{"formula": "wurtzite InP", "case": "uniaxial strain ε = -0.8% along [11-20]", "xc": "Vashishta (force field)", "remark": "without LO-TO splitting", "maximum zone-center phonon frequency (no LO-TO splitting) [cm-1]": 359, "observed": "unstrained InP (zincblende, F-43m): highest zone-centre phonon 308.2 cm⁻¹ (4.2 K, quoted from earlier work)"}
{"formula": "cubic Sc2ZnGa", "sg": "No. 225", "xc": "OFR2", "density of electronic states g(E) within roughly 0.2 eV on either side of the Fermi level [states/eV per atom]": 0.639, "average Fermi velocity [10⁵ m/s]": 3.309}
{"formula": "hexagonal Ag5Pd", "sg": "No. 189", "xc": "HSEsol", "calculated band gap E_g [eV]": 0.00}
{"formula": "trigonal Ba3In3Ge2SbO14", "sg": "No. 150", "xc": "DFT-HSE06", "calculated min. direct gap [eV]": 4.365}
{"formula": "monoclinic ZrTiTe4", "sg": "No. 10", "case": "+1.8% [010]/[100] shear strain", "xc": "rVV10", "remark": "without LO-TO splitting", "maximum zone-center phonon frequency (no LO-TO splitting) [cm-1]": 230}
{"formula": "cubic Sc3Si", "sg": "No. 221", "xc": "DFT-HSE06", "V/N [Å3/atom]": 20.3}
{"formula": "tetragonal BaCdPt2Al", "sg": "No. 119", "xc": "SevenNet-l3i5 (machine-learned potential)", "V/N [Å3/atom]": 23.0}
{"formula": "CdSiP2 chalcopyrite", "case": "(001) biaxial strain, ε = -1%", "xc": "DFT-r2SCAN", "V/N [Å3/atom]": 21.0}